Simulation summary

Ag2AlAsS4 (P1), +2.4% biaxial strain in the (001) plane, other dimensions held; PBEsol (remark: without LO-TO splitting); highest Γ-point phonon frequency 448 cm-1
vanadium nitride V₆N (P3̄1m), on the lattice of Mn6N; HSE06 (remark: without LO-TO splitting); highest Γ-point phonon frequency 877 cm-1
Cd₃SSe₂ (I4̄m2); PBEsol (remark: without LO-TO splitting); highest Γ-point phonon frequency 256 cm-1
InAl₂SbAs₂ (Cm); r2SCAN (remark: without LO-TO splitting); highest Γ-point phonon frequency 351 cm-1
CaTaIr (P4/nmm); PBEsol (remark: without LO-TO splitting); highest Γ-point phonon frequency 201 cm-1
ordered In₀.₂Al₀.₈P₀.₆As₀.₄ (R3m), at 4.5 GPa; PBEsol (remark: without LO-TO splitting); highest Γ-point phonon frequency 481 cm-1
Cd₂PbS₂Te (P3m1), on the lattice of Cd2HgS2Te; PET-OMat-S (machine-learned potential) (remark: without LO-TO splitting); highest Γ-point phonon frequency 295 cm-1
Pb3MoO6 (R-3); r2SCAN (remark: without LO-TO splitting); highest Γ-point phonon frequency 723 cm-1
BiInS3 (P21/m), +1.6% biaxial strain in the (010) plane; r2SCAN (remark: without LO-TO splitting); highest Γ-point phonon frequency 291 cm-1
RbCdInF6 (P312); PBEsol (remark: without LO-TO splitting); highest Γ-point phonon frequency 457 cm-1
MnSb2 (I4/mcm); HSE06 (remark: without LO-TO splitting); highest Γ-point phonon frequency 192 cm-1
beta-silicon nitride (P6₃/m); r2SCAN (remark: without LO-TO splitting); highest Γ-point phonon frequency 1069 cm-1; vs experimental value: highest zone-centre phonon 1045 cm⁻¹ (beta, ceramic, 300 K, micro-Raman)
Ta₆Cu₃Ag intermetallic (Amm2); r2SCAN (remark: without LO-TO splitting); highest Γ-point phonon frequency 203 cm-1
ordered CdSnAs₀.₅Sb₁.₅ (C2), +1.5% uniaxial strain along [100]; SevenNet-l3i5 (machine-learned potential) (remark: without LO-TO splitting); highest Γ-point phonon frequency 183 cm-1
Mg₅TiSn₂ intermetallic (C222); MACE-MPA-0 (machine-learned potential) (remark: without LO-TO splitting); highest Γ-point phonon frequency 237 cm-1
barium strontium sulfide Ba₂SrS₃ (Immm); HSE06 (remark: without LO-TO splitting); highest Γ-point phonon frequency 213 cm-1
Y3Au2In (P4/mmm), -2% biaxial strain in the (100) plane; PBEsol (remark: without LO-TO splitting); highest Γ-point phonon frequency 172 cm-1
CrNi4 (I4/m), on the lattice of MoNi4; r2SCAN (remark: without LO-TO splitting); highest Γ-point phonon frequency 246 cm-1
ordered In₀.₂₅Al₀.₇₅P₀.₇₅As₀.₂₅ (P3m1), on the lattice of InGa3P3As; HSE06 (remark: without LO-TO splitting); highest Γ-point phonon frequency 460 cm-1
VGe₂W₃ (P4/mmm); MACE-MPA-0 (machine-learned potential) (remark: without LO-TO splitting); highest Γ-point phonon frequency 169 cm-1
ordered In₀.₅Ga₁.₅NAs (P3m1); PET-MAD-S 1.6 (machine-learned potential) (remark: without LO-TO splitting); highest Γ-point phonon frequency 628 cm-1
Rb₂NbSeBr₃F₂ (Fmm2); HSE06 (remark: without LO-TO splitting); highest Γ-point phonon frequency 625 cm-1
Y₂Pd₂PBiO₂ (P4mm); PBEsol (remark: without LO-TO splitting); highest Γ-point phonon frequency 517 cm-1
Cd2HgMgS4 (Pmm2); HISS (remark: without LO-TO splitting); highest Γ-point phonon frequency 347 cm-1